With DFT (LDA), we obtain for Mg2SSe (P3m1) a calculated smallest direct gap of 2.616 eV.
Calculations on C (Ia-3) with DFT (LDA) yield a calculated smallest direct gap of 2.521 eV. Experimentally, C (diamond, Fd-3m) has a smallest direct gap of 7.02 eV (single crystal, 295 K, type IIb, optical).
Calculations on TiGe (F-43m) with HSEsol (remark: doubtful: the step to a band edge, which was taken from another method's bands, may not hold here) yield a calculated smallest direct gap of 0.800 eV.
With HSE06@PBE, we obtain for a 2D sheet of indium monoselenide (InSe) (in-plane uniaxial ε = -0.8%, ⊥ shortest lattice translation) a calculated smallest direct gap of 2.129 eV.
With HSE06@PBE, we obtain for MgZnO2 (#5) (uniaxial strain ε = +1.5% along [010]) a calculated smallest direct gap of 3.659 eV. Experimentally, MgZnO2 (alloy, P63mc) has a band gap of 4.5 eV (film).
With GW (G₀W₀@PBE), we obtain for cassiterite (tin dioxide) (uniaxial strain ε = +2% along [001]) a calculated smallest direct gap of 2.243 eV. As measured, unstrained SnO2 (P42/mnm) has a band gap of 3.6 eV (bulk).
With rev-vdW-DF2, we obtain for marcasite-type ruthenium diantimonide (#58) (remark: doubtful: the gap is so narrow that the bands may be crossed or inverted) a calculated smallest direct gap of 0.486 eV. Experiment gives it a smallest direct gap of 0.79 eV (orthorhombic marcasite-type, single crystal, along c, infrared reflectivity).
Calculations on SnGe3S4 (#6) with PBE0@PBE yield a calculated smallest direct gap of 2.483 eV. Measurements on Ge0.75Sn0.25S (Pnma) find a smallest direct gap of 1.43 eV (nanostructure, diffuse reflectance).
With HSE06@PBE, we obtain for silica (SiO2) (#46) (uniaxial strain ε = -0.75% along [100]) a calculated smallest direct gap of 7.678 eV. Experimentally, unstrained SiO2 (P42/mnm) has an optical gap of 8.75 eV (single crystal, 290 K, optical absorption threshold).
With PBE0@PBE, we obtain for GaAl3PAs3 (Cm) a calculated smallest direct gap of 2.824 eV.
Calculations on W2Mo2S5Se3 (#8) with GW (G₀W₀@PBE) yield a calculated smallest direct gap of 1.663 eV.
With hybrid DFT (HSE06), we obtain for AlIn2Ga3As6 (#157) (+1.5% shear, axes [11-20] and [0001]) (remark: doubtful: the step to a band edge, which was taken from another method's bands, may not hold here) a calculated smallest direct gap of 0.909 eV.
With DFT (LDA), we obtain for InAl3O6 (R3) a calculated smallest direct gap of 3.929 eV.
With DFT (r2SCAN), we obtain for AgCuAl2S4 (#82) (at the lattice parameters of AgCuGa2S4) a calculated smallest direct gap of 1.927 eV.
Calculations on InGa3O6 (#146) with HSE06@PBE yield a calculated smallest direct gap of 3.499 eV. Measurements on In0.5Ga1.5O3 (alloy, monoclinic beta-Ga2O3 type (dominant), C2/m) find a band gap of 4.55 eV (film).
Calculations on Li4PCl (#166) (-4.5% biaxial strain parallel to (0001), zero out-of-plane strain) with HSE06@PBE yield a calculated smallest direct gap of 1.391 eV.
Calculations on Na2SO (P31m) (+1% biaxial strain in the (0001) plane) with PBE0@PBE yield a calculated smallest direct gap of 3.651 eV.
With HSE06@PBE, we obtain for InNbO2Te2 (#4) (uniaxially strained by +2% along [001], zero transverse strain) a calculated smallest direct gap of 1.084 eV.
Calculations on Mg2HgS3 (#156) with DFT (PBE) yield a calculated smallest direct gap of 0.744 eV.
Calculations on greenockite (cadmium sulfide) with r2SCANh yield a calculated smallest direct gap of 2.157 eV. Experiment gives CdS (P63mc) a band gap of 2.4 eV (bulk).
Calculations on wurtzite magnesium telluride (#186) (Cmc21 symmetry before relaxation) with HSE06@PBE yield a calculated smallest direct gap of 3.136 eV. In experiments on it, the band gap is 3.49 eV (β, wurtzite, direct).
Calculations on CaH2O2 (P-3m1) with revTPSS yield a calculated smallest direct gap of 4.536 eV.
With DFT (PBEsol), we obtain for Zr3Si5C8 (#156) (uniaxial strain ε = +2% along [0001]) a calculated smallest direct gap of 0.751 eV.
With PBE0@PBE, we obtain for CuAu-ordered Ga2AsP (P-4m2) (-4.5% biaxial strain in the (001) plane) a calculated smallest direct gap of 2.835 eV. As measured, GaP0.5As0.5 (alloy, F-43m) has a smallest direct gap of 2.04 eV (polycrystal, 1e+17 carriers per cm³, 300 K, electroreflectance).